Calculations on HfSn2Se4Te2 (C2/m) with rVV10 yield a density of states within about 0.4 eV of the Fermi level of 0.358 states/eV per atom, a shear modulus (Hill average) of 9.85 GPa, a Young's modulus (Hill average) of 26.01 GPa, a highest zone-centre vibration of the computed cell of 193.2 cm⁻¹ and a Poisson's ratio (Hill average) of 0.320.

With r2SCAN+SOC, we obtain for intermetallic AgCu2Al (I-4m2) an energy of formation of -0.07 eV per atom.

With PET-OMat-S (machine-learned potential), we obtain for Cs4PI (C2/m) a volume of 59.0 Å³ per atom.

Calculations on ordered ZrNbSi0.25Ge0.75 (I4mm) with DFT-HSE06 yield an energy of formation of -0.83 eV per atom.

Calculations on AlB3N4 (P-4m2) (+1.5% uniaxial strain along [110]) with DFT-PBEsol (remark: without LO-TO splitting) yield a top optical phonon of 1152 cm⁻¹.

With BEEF-vdW, we obtain for monoclinic silver carbonate an energy of formation of -0.82 eV per atom. In experiments on it, the formation enthalpy is -505.8 kJ/mol (powder, 298 K, standard thermochemical value).

Calculations on Hf2SnNbO8 (hafnium tin niobium oxide) (Cmm2) with PET-OMat-S (machine-learned potential) yield a shear modulus (Hill average) of 89.08 GPa, a Young's modulus (Hill average) of 230.3 GPa, a Poisson's ratio (Hill average) of 0.292, a longitudinal speed of sound in a polycrystal of 6.320 km/s, a transverse speed of sound in a polycrystal of 3.423 km/s and an elastic Debye temperature of 487.7 K.

Calculations on ZnCd2S3 (P-3m1) with LDA+U yield a volume of 17.8 Å³ per atom.

Calculations on RbNa2BN2 (I4/mmm) (on the lattice of KNa2BN2) with rSCAN yield a calculated smallest direct gap of 3.276 eV.

Calculations on Hf2SnN (hafnium tin nitride) (P6_3/mmc) (on the lattice of Ti2SnN) with HSE12s yield a calculated band gap of 0.00 eV.

Calculations on intermetallic Mg2PtZn3 (R-3m) with DFT-HSE06 yield a calculated band gap of 0.00 eV.

Calculations on intermetallic Mg3TaIr4 (P4/mmm) with LAK yield a volume of 15.3 Å³ per atom.

With HISS, we obtain for Na2Ga2OSe3 (C2) a lowest optical phonon at the zone centre (negative if imaginary) of 65.90 cm⁻¹.

With PET-OMAD-S (machine-learned potential), we obtain for Ti3Au (P4/mmm) (-1% biaxial strain in the (001) plane) a lowest optical phonon at the zone centre (negative if imaginary) of 98.47 cm⁻¹.

With PET-OMAD-S (machine-learned potential), we obtain for intermetallic RuCuTi2 (Fm-3m) a bulk modulus of 165 GPa.

Calculations on IrPtCu2 (P4mm) with DFT-PBEsol yield a bulk modulus of 235 GPa.

With DFT-r2SCAN, we obtain for ordered CaAl1.5In0.5O4 (Pm) a mean electron mass of 0.45 electron masses.

With evGW@r2SCAN, we obtain for GaCl3 (gallium trichloride) (P-1) (at 1.5 GPa) a calculated smallest direct gap of 7.525 eV.

With rVV10, we obtain for Hf2TaMoS4Se4 (C2/m) (remark: not the ground state) a lowest optical phonon at the zone centre (negative if imaginary) of -63.31 cm⁻¹.

With PET-OMat-S (machine-learned potential), we obtain for Mg4Zn2S4TeSe (Cm) (+3% shear strain between [001] and [010]) (remark: without LO-TO splitting) a top optical phonon of 339 cm⁻¹.

Calculations on ordered Mg0.25Hg0.75Te (Amm2) with BEEF-vdW yield a volume of 37.4 Å³ per atom.

With TPSS, we obtain for PbWO3 (lead tungsten oxide) (Pm-3m) a density of states within about 0.2 eV of the Fermi level of 0.408 states/eV per atom.

With rMS-RPBEl, we obtain for Sr2AuAs (strontium gold arsenide) (R-3m) a calculated band gap of 0.49 eV.

Calculations on MgGa2Te4 (magnesium gallium telluride) (R-3m) with rVV10 yield a lowest optical phonon at the zone centre (negative if imaginary) of 24.72 cm⁻¹.

With HSE12, we obtain for Ni3Sb (nickel antimonide) (P6_3/mmc) a density of states within about 0.4 eV of the Fermi level of 0.397 states/eV per atom and a highest zone-centre vibration of the computed cell of 260.1 cm⁻¹.

Calculations on ordered Lu2Pt2Al0.5Ga0.5 (C2/m) with DFT-HSE06 yield a density of states within about 0.4 eV of the Fermi level of 0.464 states/eV per atom and an energy of mixing from Lu2Pt2Al and Lu2Pt2Ga in the Immm structure of -2.167 meV/atom.

With EV93, we obtain for SrAlGaB2O7 (R3) a mean electron mass of 0.59 electron masses.

With DFT-PBEsol, we obtain for LaSiAl (P6_3/mmc) a density of 4.824 g/cm³, a mean distance to the nearest neighbour of 2.712 Å, a lattice constant a of 4.224 Å, a lattice constant c of 8.644 Å and a mean distance from the Si site to its 3 nearest neighbours of 2.439 Å.

Calculations on Hf4CB3 (Pm-3m) with MS0 yield a volume of 13.4 Å³ per atom.

With DFT-r2SCAN, we obtain for intermetallic Mn3Co4Pb (I4/mmm) a density of 9.901 g/cm³, a mean distance to the nearest neighbour of 2.507 Å, a lattice constant a of 4.121 Å, a lattice constant c of 12.00 Å and a mean distance from the Pb site to its 8 nearest neighbours of 2.634 Å.

Calculations on intermetallic ScTa3Zr2 (P-62m) with DFT (LDA) yield a density of states within about 0.2 eV of the Fermi level of 1.331 states/eV per atom.

Calculations on ordered TiRh2Si0.5Ge0.5 (Cmmm) (+1.5% biaxial strain in the (001) plane) with optB88-vdW yield a density of states within about 0.2 eV of the Fermi level of 0.436 states/eV per atom.